crystal; space group; case; lab value; functional; remark; result
ThReB4; No. 65; -; -; LDA; -; density of states within about 0.4 eV of the Fermi level 0.276 states/eV per atom
delta′-NbN; P63/mmc; Ta substituting for Nb, 1 in 18; -; PBE; -; density of states within about 0.4 eV of the Fermi level 0.207 states/eV per atom
RuNiSi2; No. 31; -; -; SevenNet-0 (machine-learned potential); -; "shear modulus (Hill average) 53.28 GPa; Young's modulus (Hill average) 144.3 GPa; Poisson's ratio (Hill average) 0.354; longitudinal speed of sound in a polycrystal 5.863 km/s; transverse speed of sound in a polycrystal 2.784 km/s; elastic Debye temperature 396.2 K"
hexagonal LiI; -; -; LiI (P63mc): optical gap = 6.12 eV (film, exciton spectrum); HSE06; -; calculated smallest direct gap 5.362 eV
HfTi2WSi8; No. 6; neutral Ti vacancy defect (site 1 of 2), 24-atom cell, from the pure elements; -; LDA; -; formation energy 2.28 eV
Ni3Fe; No. 139; (100) facet, 5.3 Å film; -; PBE; -; surface energy 2.34 J/m²
NbMoAs4; No. 12; (100) facet, 16.8 Å film; -; PBEsol; -; work function 4.71 eV
Pt2Ni; No. 164; (0001) facet, 12.9 Å film; -; PBE; -; "density of states within about 0.2 eV of the Fermi level 1.385 states/eV per atom; spin polarisation near the Fermi level -58.17 %; largest spin moment on one atom 0.922 μB"
InGa2AlO6; No. 8; -; -; r2SCAN+D4; doubtful: the cell and its end members may not have kept one structure; energy of mixing from Ga3AlO6 and In3AlO6 in the Cm structure -9.452 meV/atom
LaAuSb2; No. 129; (100) facet, 6.6 Å film; -; PBEsol; doubtful; density of states within about 0.2 eV of the Fermi level 0.519 states/eV per atom
Ga3P2As; No. 156; (11-20) facet, 3.9 Å film; -; MS2; -; ionization energy 5.65 eV
AlAsO4; No. 152; -; formation enthalpy = -1431.1 kJ/mol (298.15 K); PBEsol; -; formation energy -1.96 eV per atom